First-principles data

crystal, symmetry, case, method, remark, result, experiment
AgCsCl2, #129, "neutral interstitial Cu, 32-atom cell", DFT-r2SCAN, -, computed max. energy gap near EF 1.865 eV; computed HOMO-LUMO gap 0.000 eV, "AgCsCl2 (Cmcm): optical gap = 4.38 eV (powder, indirect, microcrystals grown with NaCl additive (Na/Ag = 0.5), Tauc plot)"
Al2Ag2Se3Te, #5, "Sb-on-Te substitution, 1 in 4", B1WC, doubtful, computed max. energy gap near EF 0.977 eV, -
GaPOS3, #1, "Cl-on-O substitution, 25% Cl", HISS, -, computed max. energy gap near EF 1.891 eV; computed HOMO-LUMO gap 1.891 eV; net magnetic moment of the simulation cell (spin only) 1 Bohr magnetons; max. atomic spin moment ms 0.279 Bohr magnetons, -
platinum disulphide (PtS2), -, two-dimensional crystal, DFT-r2SCAN, -, computed max. energy gap near EF 2.040 eV; computed HOMO-LUMO gap 2.040 eV, -
rhombohedral diarsenic tritelluride, -, -, DFT-HSE06, -, computed max. energy gap near EF 0.481 eV; computed HOMO-LUMO gap 0.481 eV, "As2Te3 (amorphous): optical gap = 0.82 eV (298 K, Tauc extrapolation, quadratic law, optical absorption)"
CuNa5O2Te, #123, "neutral Cu interstitial, 36-atom cell", DD-RSH-CAM, "doubtful: the run may have ended in a false, metastable or unconverged electronic or spin state", computed max. energy gap near EF 1.419 eV; computed HOMO-LUMO gap 1.419 eV; max. atomic spin moment ms 0.461 Bohr magnetons, -
NiAs-type baria, -, -, vdW-DF2, -, computed max. energy gap near EF 2.426 eV; computed HOMO-LUMO gap 2.426 eV, "BaO (phase not stated): band gap = 3.98 eV (2 K, direct, at X)"
FeLa2LiO6, #148, "Y-on-La substitution, 1 in 8", DFT-HSE06, not the ground state, computed max. energy gap near EF 2.654 eV; computed HOMO-LUMO gap 2.654 eV; net magnetic moment of the simulation cell (spin only) 12 Bohr magnetons; max. atomic spin moment ms 2.709 Bohr magnetons, -
Ba2ScTaO6, P4/mmm, "neutral O interstitial, 40-atom cell", DFT-PBEsol, -, computed max. energy gap near EF 2.639 eV; computed HOMO-LUMO gap 2.639 eV, "undoped Ba2ScTaO6 (Fm-3m): band gap = 4.66 eV (powder, diffuse reflectance)"
manganese(II) pyrovanadate (Mn2V2O7), #2, "neutral O vacancy (4-fold site), 66-atom cell", HSE12, doubtful, computed max. energy gap near EF 1.194 eV, "undoped Mn2V2O7 (beta, monoclinic thortveitite-like, C2/m): band gap = 1.75 eV (powder, UV-vis diffuse reflectance)"
antifluorite dilithium oxide, -, "Sc-on-Li substitution, 1 in 32", PBEsol+SOC, -, computed max. energy gap near EF 4.117 eV; computed HOMO-LUMO gap 0.000 eV, undoped Li2O (Fm-3m): band gap = 8.0 eV (single crystal)
Ca2BiAsO6, Cmc21, -, DD-PBE0, -, computed max. energy gap near EF 5.547 eV; computed HOMO-LUMO gap 5.547 eV, -
AlIn2N3, #186, -, vdW-DF2, -, computed max. energy gap near EF 0.218 eV; computed HOMO-LUMO gap 0.218 eV, -
FeLiO3, #148, "neutral Li vacancy, 40-atom cell", HSE12s, -, computed max. energy gap near EF 1.602 eV; computed HOMO-LUMO gap 0.000 eV; net magnetic moment of the simulation cell (spin only) 1 Bohr magnetons; max. atomic spin moment ms 3.257 Bohr magnetons, -
ScAu3O6, P-1, "Pt substituting for Au (site 1 of 3), 1 in 9", DFT-HSE06, doubtful, computed max. energy gap near EF 1.501 eV, -
LuYGe2O7, #5, "neutral Ge vacancy, 33-atom cell", DD-RSH-CAM, doubtful, computed max. energy gap near EF 4.665 eV, -
InAl3N4, Pm, "neutral N vacancy (site 4 of 8), 32-atom cell", r2SCAN+D3(BJ), -, computed max. energy gap near EF 2.143 eV; computed HOMO-LUMO gap 0.163 eV, -
UBa2Na2O2S4, #2, "neutral Ba vacancy, 44-atom cell", DD-r2SCANH, -, computed max. energy gap near EF 3.053 eV; computed HOMO-LUMO gap 3.053 eV, -
ordered In1.5Al0.5O3, #148, -, DFT-HSE06, -, computed max. energy gap near EF 3.308 eV; computed HOMO-LUMO gap 3.308 eV, -
SnTi2Hf2S10, -, "Te-on-S substitution (next to 1 Sn and 2 Ti) in a sheet, 1 in 30", DFT-HSE06, -, computed max. energy gap near EF 1.272 eV; computed HOMO-LUMO gap 1.272 eV, -
Zn2Cd6SSe7, #156, "neutral Se vacancy (site 1 of 7), 48-atom cell", DD-r2SCANH, -, computed max. energy gap near EF 1.790 eV; computed HOMO-LUMO gap 1.790 eV, -
post-perovskite magnesium metagermanate, #63, -, DD-r2SCANH, -, computed max. energy gap near EF 5.989 eV; computed HOMO-LUMO gap 5.989 eV, "MgGeO3 (Pbca): optical gap = 5.68 eV (polycrystal, 295 K, diffuse reflectance)"
Li3BrI2, Imm2, "Se substituting for I, 1 in 18", DFT-HSE06, -, computed max. energy gap near EF 3.376 eV; computed HOMO-LUMO gap 1.736 eV; net magnetic moment of the simulation cell (spin only) 1 Bohr magnetons; max. atomic spin moment ms 0.578 Bohr magnetons, -
ordered GaP0.875As0.125, #1, "neutral Ga vacancy (site 2 of 8), 32-atom cell", RS-DDH, -, computed max. energy gap near EF 1.477 eV; computed HOMO-LUMO gap 0.000 eV, -